crystal  space group  case  method  remark  result  lab value
monoclinic lead cobalt tungsten oxide (Pb2CoWO6)  C2/m, monoclinic  -  r2SCAN  not the ground state  maximum site-projected spin moment 2.668 Bohr magnetons  -
TaNb2VN4  P-6m2  (11-20) surface, 5.8 Å film  HSE06  -  maximum site-projected spin moment 1.542 Bohr magnetons  -
tetragonal Ba2CuTeO6  I4/mmm, tetragonal  -  r2SCAN  -  maximum site-projected spin moment 0.697 Bohr magnetons  -
monoclinic sodium lithium neptunium oxide (Na2Li2NpO5)  Cm, monoclinic  (010) surface, 6.7 Å film  r2SCAN  -  maximum site-projected spin moment 1.286 Bohr magnetons  -
monoclinic potassium iridium oxide (K4IrO4)  C2/m, monoclinic  -  GAM  -  maximum site-projected spin moment 1.616 Bohr magnetons  -
monoclinic Na3FeF6  -  -  vdW-DF2  -  maximum site-projected spin moment 4.140 Bohr magnetons  -
tetragonal potassium titanium tin oxide (K2TiSnO6)  P4mm, tetragonal  Mn dopant on a Ti site, 1 in 4  r²SCAN+rVV10  -  maximum site-projected spin moment 0.774 Bohr magnetons  -
monoclinic titanium vanadium oxide (Ti2VO5)  C2/c, monoclinic  -  vdW-DF-cx  doubtful: the moment doesn't fit the electron count, so bands are partly filled on this k-mesh  maximum site-projected spin moment 2.090 Bohr magnetons  -
hexagonal francium nickel bromide (FrNiBr3)  P63/mmc, hexagonal  -  PBEsol  -  maximum site-projected spin moment 1.370 Bohr magnetons  -
rhombohedral BiFeO3  -  -  BEEF-vdW  -  maximum site-projected spin moment 3.706 Bohr magnetons  ordered moment = 3.75 μB (R3c, for Fe)
tetragonal ytterbium iron germanide (YbFe2Ge2)  I4/mmm, tetragonal  -  HISS  doubtful: the result may owe much to the strain of another method's geometry  maximum site-projected spin moment 2.840 Bohr magnetons  -
monoclinic vanadium tin platinum sulfide (VSnPtS6)  Cm, monoclinic  sheet, 1 layer  PBEsol  -  maximum site-projected spin moment 1.283 Bohr magnetons  -
FeCl3  P1  -  LDA  -  maximum site-projected spin moment 3.731 Bohr magnetons  FeCl3 (R-3): ordered moment = 4.3 μB (for Fe, 4.2 K, neutron diffraction)
NiPtO3  R-3  (11-20) surface, 10.3 Å film  r2SCAN  not the ground state; doubtful: the run may have ended in a false, metastable or unconverged electronic or spin state  maximum site-projected spin moment 1.617 Bohr magnetons  -
Ta2VO6  C2/m  (010) surface, 3.7 Å film  rev-vdW-DF2+U+SOC  -  maximum site-projected spin moment 2.682 Bohr magnetons; maximum absolute m_orb over all atomic sites 0.055 Bohr magnetons  -
6H-Ba3SrTa2O9  -  neutral missing Ba atom (6-fold site), 30-atom cell  r2SCAN  -  maximum site-projected spin moment 0.307 Bohr magnetons  -